TM predicts that Pt₃Fe₂Co (Pmm2) has a net magnetization of 1.45 Bohr magnetons per atom.
WC predicts that Co₂ZnSn₄ (R3̄m) has a N(E) within ~0.2 eV of E_F of 0.510 states/eV per atom.
SevenNet-l3i5 (machine-learned potential) gives TiRuAl₃ (P3m1) a formation energy per atom of -0.45 eV/atom.
HSE gives SrSiS₃ (Pm3̄m) a volume per atom of 19.9 Å³/atom.
GGA-PBEsol gives Fe₅RuPd₄ (Cmmm) (under biaxial strain of -1% in the (100) plane) a unit-cell edge length a of 3.803 Å, a lattice parameter b of 18.58 Å, a lattice parameter c of 3.631 Å, a mass per unit volume of 10.44 g/cm³, a mean nearest-neighbour distance of 2.583 Å and a shortest Fe–neighbor distance in the first coordination shell of 2.548 Å.
HISS predicts that PbSnO₃ (Fd3̄m) (pressurized to 2 GPa) has a volume per atom of 14.4 Å³/atom. When PbSnO3 (Fd-3m) at ambient pressure is measured, the volume is 15.39 Å³/atom (diffraction).
GGA-PBEsol gives MgZrSi₂O₇ (C2) a m_e* of 1.22 m0.
rVV10 gives Si₂H₂Cl₄ (P2₁/c) (pressurized to 2 GPa) (remark: without LO-TO splitting) a maximum zone-center phonon frequency (no LO-TO splitting) of 2253 cm⁻¹.
GGA-PBEsol predicts that Co₂CuNi₂Al₅ (Amm2) has a N(E) within ~0.2 eV of E_F of 0.461 states/eV per atom.
GGA-PBEsol predicts that Au₈Al (C2/m) has a theoretical bandgap of 0.00 eV.
PBEsol+DMFT predicts that Hf₂VSSe₅ (P3m1) has a maximum long-time d-shell magnetic moment in the paramagnetic phase of 1.211 μB, a maximum short-time (τ = 0) d-shell moment of 2.035 μB and a m*/m_band of 2.140.
GGA-PBEsol gives MnCoF₆ (R3̄) (remark: not the ground state) a mass per unit volume of 3.917 g/cm³, a mean nearest-neighbour distance of 1.845 Å, a unit-cell edge length a of 5.061 Å, a lattice parameter c of 13.06 Å and a mean bond length between the Co site and its 6 nearest neighbours of 1.962 Å.